Simulation summary

When undoped ZnS (phase not stated) is measured, the band gap is 3.7 eV (298 K).
Q: What does HSE06 give for Fe on the Zn site (site 1 of 8) in ZnS (#156) (1-in-24 replacement) (remark: doubtful)?
A: The calculated widest gap near the Fermi level is 3.210 eV.

When undoped Cu2ZnSnSe4 (I-4) is measured, the band gap is 0.98 eV (powder, diffuse reflectance).
Task: estimate the LC-ωPBE result for Re on the Sn site in stannite-type Cu2ZnSnSe4 (1-in-5 replacement).
Answer: calculated widest gap near the Fermi level 5.691 eV, calculated gap between filled and empty levels 5.691 eV, net spin moment of the cell 1 μB and largest spin moment on one atom 0.693 μB

Experimentally, undoped CuCNS (P63mc) has a band gap of 3.6 eV.
Q: What does HSE06 give for Rh on the Cu site in hexagonal β-CuCNS (5.56% Rh doping) (remark: doubtful)?
A: The calculated widest gap near the Fermi level is 1.971 eV.

Task: estimate the mBEEF result for Li4MoO5 (#2).
Answer: calculated widest gap near the Fermi level 3.266 eV and calculated gap between filled and empty levels 3.266 eV

Q: What does HSE06 give for CdZn6S7 (C2)?
A: The calculated widest gap near the Fermi level is 3.125 eV and the calculated gap between filled and empty levels is 3.125 eV.

Q: What does DD-r2SCANH give for Sb on the Te site in YSiTe3 (#162) (1-in-18 replacement) (remark: doubtful)?
A: The calculated widest gap near the Fermi level is 0.894 eV.

Q: What does B3LYP give for ordered Sn0.5Ge0.5Se0.25Te0.75 (#160)?
A: The calculated widest gap near the Fermi level is 1.150 eV and the calculated gap between filled and empty levels is 1.150 eV.

Q: What does HSE06 give for CdHg2S3 (#119)?
A: The calculated widest gap near the Fermi level is 0.908 eV and the calculated gap between filled and empty levels is 0.908 eV.

Task: estimate the B3LYP result for MgMoN2 (#194).
Answer: calculated widest gap near the Fermi level 1.708 eV and calculated gap between filled and empty levels 1.708 eV

In experiments on GaAl2N3 (alloy, P63mc), the band gap is 4.87 eV (film, optical transmittance and reflectance).
Task: estimate the LDA result for GaAl2N3 (#12).
Answer: calculated widest gap near the Fermi level 2.751 eV and calculated gap between filled and empty levels 2.751 eV

As measured, LuVO4 (I41/amd) has an optical gap of 3.76 eV (at an unstated temperature, by optical absorption, on a single crystal).
Q: What does HSE06 give for Te on the vanadium site in LuVO4 (#15) (1-in-4 replacement)?
A: The calculated widest gap near the Fermi level is 1.895 eV, the calculated gap between filled and empty levels is 1.514 eV, the net spin moment of the cell is 1 μB and the largest spin moment on one atom is 0.217 μB.

Task: estimate the r2SCAN result for S on the N site (next to 1 Al, 3 Sc and 2 Y) in YSc4AlN6 (#8) (1-in-12 replacement).
Answer: calculated widest gap near the Fermi level 0.661 eV and calculated gap between filled and empty levels 0.000 eV

Q: What does PBEsol give for Hg on the Ag site in AuAgC4N4 (#13) (1-in-4 replacement)?
A: The calculated widest gap near the Fermi level is 1.669 eV and the calculated gap between filled and empty levels is 0.197 eV.

Q: What does r2SCANh give for BaPbTi2O6 (#38)?
A: The calculated widest gap near the Fermi level is 2.921 eV and the calculated gap between filled and empty levels is 2.921 eV.

Task: estimate the DD-RSH-CAM result for a neutral Al vacancy in In2GaAl2N5 (I-4m2) (50-atom cell).
Answer: calculated widest gap near the Fermi level 1.091 eV, calculated gap between filled and empty levels 1.091 eV, net spin moment of the cell 3 μB and largest spin moment on one atom 0.658 μB

Task: estimate the r2SCAN result for Ta on the Ti site in K2Ag2TiS4 (#21) (1-in-4 replacement).
Answer: calculated widest gap near the Fermi level 1.916 eV and calculated gap between filled and empty levels 0.000 eV

Q: What does evGW0@r2SCAN give for AgHg2AlSe4 (#121)?
A: The calculated widest gap near the Fermi level is 0.609 eV and the calculated gap between filled and empty levels is 0.609 eV.

Q: What does HISS give for a sheet of InBiS?
A: The calculated widest gap near the Fermi level is 2.172 eV and the calculated gap between filled and empty levels is 2.172 eV.

Q: What does HSE06 give for Y on the Sc site in RbScO2 (#122) (1-in-8 replacement)?
A: The calculated widest gap near the Fermi level is 4.942 eV and the calculated gap between filled and empty levels is 4.942 eV.

Q: What does r2SCAN0 give for a neutral Zr-site vacancy in ordered ZrBr1.5Cl1.5 (#189) (cell size N_atoms = 24)?
A: The calculated widest gap near the Fermi level is 2.419 eV and the calculated gap between filled and empty levels is 2.419 eV.

Task: estimate the HSE06 result for H6AsNO4 (I-42d).
Answer: calculated widest gap near the Fermi level 6.332 eV and calculated gap between filled and empty levels 6.332 eV

Task: estimate the HISS result for a neutral O vacancy (site 5 of 8) in Sc2GeO5 (C2/c) (48-atom cell).
Answer: calculated widest gap near the Fermi level 5.041 eV and calculated gap between filled and empty levels 5.041 eV

Experiment gives undoped ScVO4 (I41/amd) an optical gap of 3.49 eV (77 K, lowest band of the luminescence excitation spectrum).
Q: What does DD-RSH-CAM give for Ti on the vanadium site in scheelite-type ScVO4 (1-in-8 replacement)?
A: The calculated widest gap near the Fermi level is 3.748 eV, the calculated gap between filled and empty levels is 0.000 eV, the net spin moment of the cell is 1 μB and the largest spin moment on one atom is 0.187 μB.

Task: estimate the DD-RSH-CAM result for PtZnC4N4 (P42/mcm).
Answer: calculated widest gap near the Fermi level 7.849 eV and calculated gap between filled and empty levels 7.849 eV